First-principles data

Compound & Symmetry & System & Method & Calculated band gap [eV] & lab value \\
\hline
HfSiC$_{2}$ & No. 156 & under +0.75% shear between [1$\bar{1}$00] and [0001] & HSE06@PBE & 1.88 & - \\
SnWO$_{5}$ & No. 31 & at 9 gigapascals & PBE0@PBE & 3.15 & - \\
TiSiO$_{4}$ & No. 216 & initial structure: I$\bar{4}$ & AM05 & 4.15 & - \\
RuRh & No. 10 & - & DFT (LDA) & 0.00 & - \\
InBiSb$_{2}$ & No. 115 & - & hybrid DFT (HSE06) & 0.00 & - \\
24R-SiC & No. 160 & +3% (0001) biaxial strain, out-of-plane dimension fixed & GFN1-xTB (tight binding) & 2.09 & unstrained SiC (24R, R3m): band gap = 2.73 eV (8 K, exciton energy gap) \\
Cu2Sb-type Fe$_{2}$As & - & -0.75% (001) biaxial strain & DFT (PBE) & 0.00 & unstrained Fe2As (P4/nmm): band gap = 0 eV (metallic, no gap) \\
Ni$_{2}$MgGe & No. 225 & - & DFT (PBEsol) & 0.00 & - \\
ScGaN$_{2}$ & No. 156 & +3% (11$\bar{2}$0) biaxial strain & hybrid DFT (HSE06) & 2.89 & - \\
TaNbO$_{5}$ & No. 12 & [010] axis strained uniaxially by -3.6% & HSE06@PBE & 4.08 & - \\
Pt$_{2}$Co$_{3}$Ni$_{3}$ & No. 99 & - & DFT (PBEsol) & 0.00 & - \\
HfWCSi & R3m & -1.6% biaxial strain in the (0001) plane & WC & 0.00 & - \\